Simulation summary

With HSE12s, we obtain for Sr2CoCuP2 (11-20) (space group P-6m2) (5.9 Å film) an ionization potential of 3.7 eV.
With DFT-PBEsol, we obtain for TiO2 (001) (space group Pnma) (4.5 Å film) an ionization potential of 6.4 eV. In the lab, TiO2 (P42/mnm) shows an ionisation energy of 7.57 eV (single crystal, (001) face, UPS work function plus XPS valence-band edge).
Calculations on the (001) surface of Ca2NF (space group Fd-3m) (4.9 Å film) with r2SCAN+D3(BJ) yield an ionization potential of 2.8 eV.
Calculations on CrSbS3 (001) (space group Pnma) (18.8 Å film) with HSE12 yield an ionization potential of 6.0 eV.
With DFT-PBEsol, we obtain for Mg2AuGaSe4 (100) (space group I-42m) (14.8 Å film) an ionization potential of 6.0 eV.
With SCAN+rVV10, we obtain for Ta2NbO6 (101) (space group P42/mnm) (8.6 Å film) an ionization potential of 5.0 eV.
With hybrid DFT (HSE06), we obtain for beta-Ni2P2O7 (110) (5.0 Å film) (remark: not the ground state) an ionization potential of 8.2 eV.
With hybrid DFT (HSE06), we obtain for a sheet of RhClI2 an ionization potential of 6.6 eV.
Calculations on Ag2GeTe3 (110) (space group Cmc21) (6.6 Å film) with hybrid DFT (HSE06) yield an ionization potential of 5.7 eV.
With PBEsol+D3, we obtain for the (10-11) surface of MgZn2N2 (space group P-3m1) (12.8 Å film) an ionization potential of 3.6 eV.
Calculations on the (010) surface of BaCu2Sb2Se6 (space group P-1) (13.6 Å film) with HISS yield an ionization potential of 6.1 eV.
With hybrid DFT (HSE06), we obtain for Y3C2 (11-20) (space group P-3m1) (7.2 Å film) an ionization potential of 2.4 eV.
Calculations on CaMnF6 (100) (space group C2/m) (11.7 Å film) with DFT (r2SCAN) yield an ionization potential of 9.0 eV.
With HSE12s, we obtain for LaRhAsF (101) (space group P4/nmm) (3.6 Å film) an ionization potential of 3.9 eV.
Calculations on CsK2At3 (10-10) (space group P-3m1) (4.5 Å film) with r2SCAN+rVV10 yield an ionization potential of 5.1 eV.
Calculations on CaCu2GeS4 (100) (space group I-42m) (14.5 Å film) with SG4 yield an ionization potential of 4.9 eV.
Calculations on RbNbCl6 (11-20) (space group R-3m) (19.2 Å film) with r2SCAN+rVV10 yield an ionization potential of 7.5 eV.
With DFT (r2SCAN), we obtain for LaSeO3F (001) (space group P21/m) (13.4 Å film) an ionization potential of 5.6 eV.
With HISS, we obtain for CdO (110) (space group I4/m) (12.8 Å film) an ionization potential of 6.7 eV.
With DFT (r2SCAN), we obtain for Cu2HgGeSTe3 (010) (space group Cm) (8.5 Å film) an ionization potential of 5.3 eV.
Calculations on a neutral S vacancy (next to 1 Bi and 2 Sb) in a sheet of Bi2Sb2S3Te3 (20-atom cell) with HISS yield an ionization potential of 5.1 eV.
With HISS, we obtain for a (100) film of KCuO2 (about 9 Å thick, with Cs for the outermost K) an ionization potential of 5.3 eV.
With HSEsol, we obtain for BeZnSe2 (100) (space group Pmn21) (9.5 Å film) an ionization potential of 6.5 eV.
With DFT (LDA), we obtain for Rb2HOBr (100) (space group P21/m) (13.1 Å film) an ionization potential of 4.4 eV.